compound & space group & case & theory & result & observed \\
\hline
MgTe & P42/mnm & -1% uniaxial strain along [100] & HSE06 & calculated smallest direct gap 3.294 eV; median of the energy distribution of optical transitions 6.045 eV; E(ε) − E(0) 0.080 meV per atom; uniaxial tensile stress (negative in compression) -0.037 GPa & unstrained MgTe (F-43m): band gap = 3.6 eV \\
Ag-Sn compound Ag3Sn & Fm-3m, No. 225 & - & LAK & volume 21.0 A^3/atom & Ag3Sn (Pmmn): volume = 18.49 Å³/atom (diffraction) \\